According to DFT-PBE, rhombohedral Bi (R-3m) has a density of 9.489 g/cm³, a mean distance to the nearest neighbour of 3.105 Å, a lattice constant a of 4.580 Å and a mean distance from the Bi site to its 3 nearest neighbours of 3.105 Å. In experiments on Bi (R-3m), the density is 9.78 g/cm³ (rhombohedral, 293 K) and a = 4.546, c = 11.862 Å (hexagonal axes, 298 K, asymmetric X-ray film method). At the DFT-PBEsol level, elpasolite Rb2KBiF6 shows a density of 4.168 g/cm³, a mean distance to the nearest neighbour of 2.490 Å, a lattice constant a of 9.470 Å and a mean distance from the Bi site to its 6 nearest neighbours of 2.243 Å. As measured, Rb2KBiF6 (Fm-3m) has a = 9.369 Å (diffraction). According to DFT-PBEsol, BaNi2As2O8 (R-3) has a density of 5.348 g/cm³, a mean distance to the nearest neighbour of 1.858 Å, a lattice constant a of 4.934 Å, a lattice constant c of 23.53 Å and a mean distance from the As site to its 4 nearest neighbours of 1.729 Å. Experiment gives it a = 4.94, c = 23.43 Å (rhombohedral honeycomb layered, hexagonal setting). According to DFT-PBEsol, GeSi2P4 (P21/m) has a density of 2.748 g/cm³, a mean distance to the nearest neighbour of 2.259 Å, a lattice constant a of 9.633 Å, a lattice constant b of 3.704 Å, a lattice constant c of 9.818 Å and a β of the conventional cell of 119.4 °. At the DFT-PBE level, dirubidium tungstate (Rb2WO4) (Fd-3m) shows a density of 4.838 g/cm³, a mean distance to the nearest neighbour of 2.118 Å, a lattice constant a of 10.48 Å and a mean distance from the Rb site to its 6 nearest neighbours of 2.915 Å. At the DFT-PBEsol level, Au3InSb (P2/m) shows a density of 12.74 g/cm³, a mean distance to the nearest neighbour of 2.773 Å, a lattice constant a of 5.882 Å, a lattice constant b of 4.800 Å, a lattice constant c of 7.644 Å and a β of the conventional cell of 92.15 °. At the DFT (LDA) level, lanthanum aluminum oxide (LaAlO3) (Imma) (under 9 GPa) shows a density of 7.010 g/cm³, a mean distance to the nearest neighbour of 1.976 Å and a shortest distance from Al to another atom of 1.854 Å. When LaAlO3 (perovskite, R-3c) at ambient pressure is measured, the density is 6.532 g/cm³ (from unit-cell volume). According to DFT-PBE, Co2PI (P-6m2) has a density of 7.161 g/cm³, a mean distance to the nearest neighbour of 2.419 Å, a lattice constant a of 3.389 Å, a lattice constant c of 6.428 Å and a mean distance from the Co site to its 4 nearest neighbours of 2.304 Å.